| Crystal | Space group | Case | Functional | Remark | Result | observed |
|---|---|---|---|---|---|---|
| TaRe3S4Te4 | Pm | - | optPBE-vdW | doubtful: it includes the strain energy of another functional's geometry | energy of formation -0.3 eV per atom | - |
| BaSi2 | P4332 | at 4.5 GPa | rSCAN | doubtful: the gap is so narrow that the bands may be crossed or inverted | calculated smallest direct gap 0.065 eV | BaSi2 (Pnma): smallest direct gap = 1.39 eV (film, 500 nm, 295 K, direct absorption edge from photocurrent spectrum) |
| C11b AlCr₂ | I4/mmm, no. 139 | uniaxial ε_[100] = +2%, ε_⊥ = 0 | PBEsol | - | density of states within about 0.2 eV of the Fermi level 0.864 states/eV per atom; mean Fermi velocity 2.692 10⁵ m/s; energy relative to the unstrained cell 5.338 meV/atom; uniaxial stress, positive in tension 6.822 GPa | - |
| ScSb₃Se₆ | R3̄m, no. 166 | biaxial ε_∥ = -1%, (0001) plane | r²SCAN+rVV10 | - | lattice constant a 3.948 Å; lattice constant c 116.9 Å; density 5.583 g/cm³; mean distance to the nearest neighbour 2.769 Å; shortest distance from Sc to its first shell of neighbours 2.622 Å; longest distance from Sc to its first shell of neighbours 2.859 Å | - |
| BeCu2I4 | I-42m | - | HSE06 | - | volume 31 Å³ per atom | - |
| W₂Nb₅ | R3̄m, no. 166 | - | HSE06 | - | density of states within about 0.2 eV of the Fermi level 0.819 states/eV per atom | - |
| Ag₃AsO₄ (silver(I) arsenate) | R3c, no. 161 | uniaxial ε_[112̄0] = +1%, ε_⊥ = 0 | GW (G0W0 from HSE06) | - | calculated smallest direct gap 1.968 eV | unstrained Ag3AsO4 (P-43n): band gap = 1.6 eV (powder) |
| RhIrMoW | Pmmm, no. 47 | - | LDA | - | energy of formation -0.3 eV per atom | - |
| VBa₂O₃H | Immm, no. 71 | - | HSE06 | - | energy of formation -2.4 eV per atom | - |
| YSc2In2N5 | R3m | +1.5% uniaxial strain along [0001] | r2SCAN | - | lattice constant a 3.291 Å; lattice constant c 40.59 Å; density 6.260 g/cm³; mean distance to the nearest neighbour 2.316 Å; shortest distance from In to its first shell of neighbours 2.334 Å; longest distance from In to its first shell of neighbours 2.353 Å | - |
| Mg6NiGa2 | P-62m | - | WC | doubtful | density of states within about 0.2 eV of the Fermi level 0.365 states/eV per atom | - |
| CrLaC₂ | Amm2, no. 38 | at p = 2 GPa | PBEsol+DMFT | - | largest lasting moment of a d shell in the paramagnet 0.992 μB; largest instantaneous moment of a d shell 2.196 μB; mass enhancement of the quasiparticles 1.934 | - |
| ZnFe₂RuC | P4/mmm, no. 123 | - | PBEsol+SOC | - | net moment 0.8 μB per atom | - |
| Al₄PtCo₂ | C2/m, no. 12 | R3̄m ordering, 100% unlike pairs | BEEF-vdW | - | density of states within about 0.4 eV of the Fermi level 0.414 states/eV per atom | - |
| SiSn | I4̄, no. 82 | - | SevenNet-l3i5 (machine-learned potential) | - | volume 27 Å³ per atom | - |
| Ca4SnGeTe6 | C2/m | - | revTPSS | - | hole mass (harmonic mean over directions) 0.328 m_e | - |